Simulation summary

r²SCAN+rVV10 run on Hg₂CdZnS₄ (space group I4̄) finished: computed electronic band gap = 0.79 eV
DFT-HSE06 run on K2NaInSb2 (space group Cmce) finished: computed direct band gap = 1.27 eV
DFT-r2SCAN run on NiGaAlO₄ (space group Imma) finished: atomic volume = 9.6 Å3/atom
DFT-r2SCAN run on BeGeAsP (space group Cc) finished: lattice thermal conductivity along the most conductive direction at 300 K (BTE, r2SCAN) = 50.26 W/(m·K)
DD-r²SCANH with spin-orbit coupling run on GaS (space group R-3m) finished: computed electronic band gap = 2.87 eV; vs measured: GaS (3-layer polytype, R-3m): band gap 2.55 eV (film, room-temperature photoluminescence)
DFT-HSE06 run on Ag₃(SO₄)F (space group P4̄3m) finished: computed electronic band gap = 2.56 eV
r²SCAN's bands fitted to HSE06's (with spin-orbit coupling) run on pyrite-type CdSe2 (space group Pa-3), temperature: 600, bands: hse06, doping: 19 finished: HSE06+SOC band gap of the bands used (negative for band overlap) = 1.47 eV
DFT-r2SCAN run on LiSmSe₂ (space group R3̄m) finished: ε∞ (r2SCAN) = 6.22
DFT-r2SCAN run on (310)-oriented Ta₃Ga₂ surface (space group P4/mbm) finished: E_vac − EF = 4.34 eV
DFT-r2SCAN run on Ca₈N₅ (space group C2/m) finished: root-mean-square band velocity at EF = 2.48 10⁵ m/s, plasma frequency ωp along a = 1.09 eV, ħω_p,b = 1.32 eV, unscreened plasma frequency along c = 1.23 eV
DFT-r2SCAN run on alpha-LiSiON finished: modulus of rigidity (G) = 90 GPa, Young's modulus = 213 GPa
DFT-r2SCAN run on A15 V₃Sb finished: atomic volume = 14.8 Å3/atom; vs measured: volume 15.07 Å³/atom (diffraction)
strained cells' levels (r²SCAN, without spin-orbit coupling) run on Mg4CdSe5 (space group I-4), temperature: 600, bands: hse06, carriers: electrons, doping: 19 finished: deformation potential Ξ of the conduction band = 3.1 eV
DD-RSH-CAM with spin-orbit coupling run on InGeS₃ (space group P3̄1m) finished: computed electronic band gap = 2.21 eV
DFT-r2SCAN run on SbO(PO₄) (space group P2₁2₁2₁) finished: lattice thermal conductivity along the most conductive direction at 300 K (BTE, r2SCAN) = 9.96 W/(m·K)
G₀W₀@r²SCAN, with spin-orbit coupling where it matters, at 300 K run on SrCaSi (space group Pnma) finished: G0W0 hole density-of-states effective mass = 1.57 mₑ